Computed values

## Li2MgH4 (Pbam)
hybrid DFT (HSE06) results
theoretical energy gap: 4.6 eV

## Ca2BiGaO6 (R3)
hybrid DFT (HSE06) results
theoretical energy gap: 2.5 eV

## brannerite-type MgV2O6 (C2/m)
hybrid DFT (HSE06) results
theoretical energy gap: 4.2 eV

## Ag4Hg3Sn2Se9 (P1)
DD-r2SCANH with spin-orbit coupling results
theoretical energy gap: 1.0 eV

## Gd2TeO6 (P212121)
hybrid DFT (HSE06) results
theoretical energy gap: 5.2 eV

## double perovskite Ba2MnMoO6
DFT (r2SCAN) results
theoretical energy gap: 0.9 eV

## Ba3Ta4O12 (Im-3m)
hybrid DFT (HSE06) results
theoretical energy gap: 0.0 eV

## Y2GaSn (P21/m)
DFT (r2SCAN) results
theoretical energy gap: 0.0 eV

## Sr3As14 (P21/c)
hybrid DFT (HSE06) results
theoretical energy gap: 1.8 eV

## Hg3TeS2 (Cc)
r2SCAN+rVV10 results
theoretical energy gap: 0.0 eV

## Na3SbO4 (P2/c)
evGW0 results
theoretical energy gap: 5.6 eV

## Ti3FeAs2 (P-4m2)
DFT (r2SCAN) results
theoretical energy gap: 0.0 eV

## SbPS4 (P-1)
hybrid DFT (HSE06) results
theoretical energy gap: 2.8 eV

## TiVC (I-42d)
DFT (r2SCAN) results
theoretical energy gap: 0.0 eV

## Sr3Al2P4 (C2/c)
hybrid DFT (HSE06) results
theoretical energy gap: 2.0 eV

## Li2AgSb (F-43m)
DFT (r2SCAN) results
theoretical energy gap: 0.7 eV

## double perovskite NaLa2RuO6
hybrid DFT (HSE06) results
theoretical energy gap: 2.7 eV

## Ta6Ga5 (P63/mmc)
DFT (r2SCAN) results
theoretical energy gap: 0.0 eV

## ScHf2N (Cmmm)
DFT (r2SCAN) results
theoretical energy gap: 0.0 eV

## Tl3HoS3 (P21/m)
GW (G0W0@r2SCAN) results
remark: 4f levels left out
theoretical energy gap: 1.9 eV

## Mg6GeO8 (Fm-3m)
QSGW results
theoretical energy gap: 9.1 eV

## Na3InCl6 (P-31c)
hybrid DFT (HSE06) results
theoretical energy gap: 5.4 eV

## Th6Mn23-type Lu6Fe23 (Fm-3m)
DFT (r2SCAN) results
theoretical energy gap: 0.0 eV

## Cr2(PO4)(P2O7) (Cc)
hybrid DFT (HSE06) results
theoretical energy gap: 1.4 eV

## KTl2ScF6 (Fm-3m)
hybrid DFT (HSE06) results
theoretical energy gap: 6.0 eV

## Mg2ZnTe3 (Cc)
QSGW results
theoretical energy gap: 4.0 eV

## NaLaO2 (I41/amd)
hybrid DFT (HSE06) results
theoretical energy gap: 4.6 eV

## Sc2TeSe2 (Fddd)
hybrid DFT (HSE06) results
theoretical energy gap: 0.7 eV

## SiB3 (Imma)
hybrid DFT (HSE06) results
theoretical energy gap: 2.2 eV
measured: band gap 2.0 eV (diffuse reflectance)

## LiInSe2 (R-3m)
GW (G0W0@r2SCAN) results
theoretical energy gap: 2.0 eV
measured: LiInSe2 (Pna21): band gap 2.85 eV

## Ti2O3 (C2/c)
r2SCAN+U results
theoretical energy gap: 0.9 eV
measured: Ti2O3 (corundum, R-3c): band gap 0.1 eV (earlier experiment)

## RbBa4Sb3O (I4/mcm)
DFT (r2SCAN) results
theoretical energy gap: 1.2 eV